| formula | symmetry | system | method | remark | highest zone-center phonon [cm⁻¹] | experiment |
|---|---|---|---|---|---|---|
| Ca₂Zn₂SiGe | No. 187 | - | PBEsol | without LO-TO splitting | 312 | - |
| BaCoS₂O₈ | No. 12 | - | r2SCAN | without LO-TO splitting | 1212 | - |
| EuSc₂O₄I | No. 123 | - | HSE06 | without LO-TO splitting | 578 | - |
| Li₂Mg₂AlGaO₆ | No. 5 | - | PBEsol | without LO-TO splitting | 603 | - |
| ZrRuZn | No. 189 | - | PBEsol | without LO-TO splitting | 229 | - |
| MgOF | No. 12 | - | PBEsol | without LO-TO splitting | 978 | - |
| Ga₅N₄Sb | No. 160 | - | r2SCAN | without LO-TO splitting | 715 | - |
| SrCo₂Pb₂ | No. 139 | on the lattice of SrCo2Sn2 | r2SCAN | without LO-TO splitting | 235 | - |
| epsilon-titanium monoxide | - | - | SevenNet-0 (machine-learned potential) | without LO-TO splitting | 381 | - |
| Cu₂CdTiS₂Se₂ | No. 42 | - | PBEsol | without LO-TO splitting | 399 | - |
| Cu₂GaAlSe₄ | No. 82 | +5.4% shear strain between [110] and [001] | PBEsol | without LO-TO splitting | 349 | - |
| Cs₂MoF₅ | No. 123 | - | HSE06 | not the ground state; without LO-TO splitting | 507 | - |
| CaInGeH | No. 156 | - | vdW-DF3-opt2 | without LO-TO splitting | 1129 | - |
| molybdenum mononitride | No. 194 | -0.5% uniaxial strain along [0001] | MACE-MPA-0 (machine-learned potential) | without LO-TO splitting | 627 | - |
| CMo₂ | No. 164 | +1.5% biaxial strain in the (10-10) plane, other dimensions held | r2SCAN | without LO-TO splitting | 588 | - |
| RuCo3 | R-3m | - | r2SCAN | without LO-TO splitting | 273 | - |
| ScInGa₂N₄ | No. 156 | at 1.5 GPa | r2SCAN | without LO-TO splitting | 702 | - |
| HfPt2Se5Te | P3m1 | -1.6% biaxial strain in the (0001) plane | rVV10 | without LO-TO splitting | 215 | - |
| Hg4ZnSe2Te3 | R3m | -2% biaxial strain in the (11-20) plane | PBEsol | without LO-TO splitting | 181 | - |
| MgCrF₆ | No. 148 | - | r2SCAN | without LO-TO splitting | 655 | - |
| FePdPt2 | P4/mmm | -0.75% uniaxial strain along [110] | r2SCAN | without LO-TO splitting | 215 | - |
| RbNaIn₂Br₄ | No. 10 | on the lattice of KNaIn2Br4 | r2SCAN | without LO-TO splitting | 128 | - |
| Ru4NiPd3P4 | P-43m | - | SevenNet-0 (machine-learned potential) | without LO-TO splitting | 347 | - |
| Zr₄IrCu | No. 65 | - | PBEsol | without LO-TO splitting | 230 | - |
| platinum diselenide | No. 166 | at 0.5 GPa | rVV10 | without LO-TO splitting | 212 | - |
| B₇NP₆ | No. 119 | - | HSE06 | without LO-TO splitting | 905 | - |
| indium arsenide | No. 129 | - | HSE06+D3(BJ) | without LO-TO splitting | 198 | InAs (zinc blende, F-43m): highest zone-centre phonon 217.3 cm⁻¹ (300 K, Raman) |
| TiSnO₄ | No. 141 | - | PET-MAD-S 1.6 (machine-learned potential) | without LO-TO splitting | 899 | - |
| Sr₂Ir | No. 225 | - | PET-OMAD-S (machine-learned potential) | without LO-TO splitting | 135 | - |
| La₂InGa₃Al₄ | No. 38 | - | r2SCAN | without LO-TO splitting | 287 | - |
| Ba3Sc2S6 | I4/mmm | on the lattice of Ba3Lu2S6 | r2SCAN | without LO-TO splitting | 409 | - |
| Ag3Pt | I4/mmm | - | PBEsol | without LO-TO splitting | 190 | - |